DFT results

Formula, Space group, Case, Functional, Result, measured
Pb2La2O7, Fd-3m, -, HSE06 with spin-orbit coupling, HSE06 direct–fundamental gap difference including SOC 0.00 eV; HSE06 energy gap without minus with spin-orbit interaction 0.04 eV, -
Rh3Be4, R-3, -, DFT (r2SCAN), ΔEf -0.65 eV atom⁻¹, -
Ba2AgIO6, R-3, -, HSEsol, ΔEf -1.58 eV atom⁻¹, -
RbNdBeO3, P63/mmc, -, the free ion's multiplets, theoretical free-ion effective moment per f ion at 300 K 3.7 Bohr magnetons, -
BaPbF6, R-3m, -, PBE0, net magnetic moment μ 0.00 Bohr magnetons per atom, -
K2HgIBr3, P21, -, r2SCAN+rVV10, calculated electronic band gap 2.65 eV, -
MnFeGaO4, Imma, transition: Curie, PBE+U linear response, linear-response Curie–Weiss temperature ΘCW -915 K; magnon band width W_mag (linear-response method) 94 meV, -
LiAlSe2, Pna21, -, DFT (PBE), mean atomic volume 23.8 Å^3/atom, -
TlOs2O4(PO4), C2, -, DFT (r2SCAN), energy above the convex hull of competing phases 3 meV per atom, -
SrTiO3, R-3c, -, DFT (r2SCAN), mean atomic volume 11.9 Å^3/atom, SrTiO3 (Pm-3m): volume 11.85 Å³/atom (diffraction)
CaThN2, I41/amd, -, hybrid DFT (HSE06), calculated direct gap Eg^dir 1.90 eV; mass per unit volume 7.49 g/cc; energy above the convex hull of competing phases -173 meV per atom, -
MnF3, C2/c, -, r2SCAN+rVV10, largest local moment 3.27 Bohr magnetons; μ_0M_s 0.96 T; E(lowest non-FM order) − E(FM) 7 meV per magnetic atom, "ordered moment 4 μB (monoclinic, for Mn, 4.2 K)"